| Compound | Symmetry | System | Functional | Remark | Top optical phonon [cm⁻¹] | experiment |
|---|---|---|---|---|---|---|
| Ga3AlP2As2 | Pmm2 | at 1.5 GPa | PBEsol | without LO-TO splitting | 429 | - |
| Ge9C | R3m | -0.8% uniaxial strain along [0001] | PBEsol | without LO-TO splitting | 626 | - |
| rhombohedral BeHg2ZnTe4 | R3m | - | PBEsol | without LO-TO splitting | 458 | - |
| Ba2Zn2O2SeTe | P3m1 | - | r²SCAN | without LO-TO splitting | 584 | - |
| trigonal Mg2HgP2 | P3m1 | - | PET-OMAD-S (machine-learned potential) | without LO-TO splitting | 302 | - |
| tetragonal Zn5S4Te | I-4 | - | Stillinger-Weber (force field) | without LO-TO splitting | 453 | - |
| monoclinic BiSeBr | P21/m | +1.12% shear deformation between [010] and [100] | r²SCAN+D3(BJ) | without LO-TO splitting | 183 | BiSeBr (Pnma): highest zone-centre phonon 180 cm⁻¹ (film, Raman) |
| CdI2-type PdTe2 | - | - | HSE06 | without LO-TO splitting | 188 | - |
| monoclinic Sn6Se2Te3S | C2 | - | SevenNet-l3i5 (machine-learned potential) | without LO-TO splitting | 170 | - |
| rhombohedral In3GaO6 | R3 | - | r²SCAN | without LO-TO splitting | 632 | - |
| orthorhombic VNb2CN2 | Amm2 | - | PET-OMat-S (machine-learned potential) | without LO-TO splitting | 631 | - |
| tetragonal CdHg4Se2Te3 | I-4m2 | - | PBEsol | without LO-TO splitting | 156 | - |
| tetragonal TaVTi4Ga2 | I4/mmm | (001) in-plane biaxial strain of +1% | PBEsol | without LO-TO splitting | 277 | - |
| AuGeAs2 | C2/m | - | r²SCAN | without LO-TO splitting | 254 | - |
| monoclinic Al2BiSbTe4 | P2/m | - | HSE06 | without LO-TO splitting | 247 | - |
| monoclinic CaV2O6 | C2/m | - | PBEsol | without LO-TO splitting | 995 | highest zone-centre phonon 958 cm⁻¹ (powder, Raman spectroscopy) |
| tetragonal RbLi2TeF | P4/mmm | - | PBEsol | without LO-TO splitting | 346 | - |
| C2INO | P-1 | - | rVV10 | without LO-TO splitting | 2189 | - |
| Ag2SrGeCl6 | R3 | - | PBEsol | without LO-TO splitting | 232 | - |
| tetragonal K2AlH5 | P4/mmm | - | PBEsol | without LO-TO splitting | 1513 | - |
| rhombohedral Ca2BiI | R-3m | - | r²SCAN | without LO-TO splitting | 199 | - |
| monoclinic Ca2In3GaTe8 | Pm | (010) in-plane biaxial strain of +1.2% | PBEsol | without LO-TO splitting | 209 | - |
| RbK3S2 | P-4m2 | on the lattice of CsK3S2 | r²SCAN | without LO-TO splitting | 177 | - |
| tetragonal MgY2ScAs | P4/mmm | - | BLYP | without LO-TO splitting | 355 | - |
| LaRuP | P4/nmm | - | MACE-MPA-0 (machine-learned potential) | doubtful: it relaxed to a cell whose proportions differ from the given one's by over 8%; without LO-TO splitting | 308 | - |
| orthorhombic Ge8SiC | Imm2 | (001) in-plane biaxial strain of -2.4% | r²SCAN | without LO-TO splitting | 530 | - |
| orthorhombic TiNb2 | Cmmm | - | r²SCAN | without LO-TO splitting | 232 | - |
| orthorhombic CsAuHgTe2 | Cmme | - | PBEsol | without LO-TO splitting | 197 | - |
| orthorhombic Sr3Al2SnGe | Imm2 | - | r²SCAN | without LO-TO splitting | 389 | - |
| cubic VPt2Al | Fm-3m | - | SevenNet-0 (machine-learned potential) | without LO-TO splitting | 156 | - |
| monoclinic ZrTiTe4 | P2/m | - | BEEF-vdW | without LO-TO splitting | 232 | - |
| trigonal Mo4S3SeTe4 | P3m1 | (0001) in-plane biaxial strain of +0.8% | rVV10 | without LO-TO splitting | 397 | - |